[GFN1-xTB (tight binding)] GeSi3 (space group Fmm2), +1% uniaxial strain parallel to [100]: V/N = 24 Å^3/atom
[DFT (r2SCAN)] LiMg2P2 (space group I4/mmm): crystal density = 1.966 g/cm3, mean nearest-neighbour distance = 2.712 Å, cell length a = 4.283 Å, c lattice constant = 10.82 Å, average distance from the Mg site to its 4 nearest neighbors = 2.571 Å
[DFT (LDA)] Li2AgAl (space group F-43m): average DOS within approximately ±0.2 eV of the Fermi level = 0.313 states/eV per atom, mean Fermi velocity ⟨vF⟩ = 10.08 10⁵ m/s
[optB88-vdW] bcc sodium: V/N = 36 Å^3/atom [experimental value: volume = 37.98 Å³/atom (78 K, diffraction)]
[DFT-PBE] KLiI2 (space group P4/mmm): V/N = 38 Å^3/atom
[DFT-PBEsol] ScAlN2 (space group R-3m): V/N = 10 Å^3/atom
[HSE06+D3(BJ)] Au2S (space group Pn-3m), at 2 GPa: computed energy band gap = 2.8 eV
[DFT-PBE] wurtzite cadmium telluride: Voigt–Reuss–Hill shear modulus = 13.41 GPa, Hill Young's modulus EH = 35.73 GPa, energy relative to zinc blende = 4.38 meV/atom, Voigt-Reuss-Hill Poisson ratio ν_VRH = 0.332, aggregate compressional wave velocity VP = 3.103 km/s [experimental value: CdTe (F-43m): shear modulus = 14.2 GPa; CdTe (cubic, F-43m): Young's modulus = 36.52 GPa; CdTe (zincblende, F-43m): Poisson's ratio = 0.41, longitudinal speed of sound = 3.4 km/s (300 K)]
[SCAN] Heusler ZrNi2Ga (space group Fm-3m): V/N = 14 Å^3/atom [experimental value: volume = 14.21 Å³/atom (diffraction)]
[LAK] InGaAlN3 (space group P3m1), -1.6% equibiaxial strain in (0001): V/N = 12 Å^3/atom
[PET-MAD-S 1.6 (machine-learned potential)] rock salt magnesium telluride: V/N = 26 Å^3/atom [experimental value: MgTe (P63mc): volume = 33.00 Å³/atom (diffraction)]
[PET-OMAD-S (machine-learned potential)] AlBP2 (space group P3m1): V/N = 16 Å^3/atom
[DFT (r2SCAN)] PdAg (space group P4/mmm), on the lattice of PdZn (remark: doubtful): average DOS within approximately ±0.2 eV of the Fermi level = 0.400 states/eV per atom
[DFT-PBEsol] ε-TiH2 (space group I4/mmm): stiffness matrix element C33 = 166.9 GPa, stiffness matrix element C44 = 17.85 GPa, Voigt-Reuss-Hill Poisson ratio ν_VRH = 0.429, aggregate compressional wave velocity VP = 6.759 km/s, transverse acoustic velocity vT in polycrystalline form = 2.387 km/s, Debye temperature from elastic wave velocities = 423.0 K
[PET-OMat-S (machine-learned potential)] BeSnS2 (space group P-4m2), in the unit cell of BeZnS2: stiffness matrix element C11 = 80.79 GPa, stiffness matrix element C12 = 112.0 GPa, stiffness matrix element C13 = 134.3 GPa, stiffness matrix element C33 = 110.1 GPa, stiffness matrix element C44 = -526.6 GPa
[DFT (r2SCAN)] rock salt strontium sulphide (space group Fm-3m) (remark: doubtful: the differences between the cells may be largely numerical noise or rounding): me* = 0.40 m₀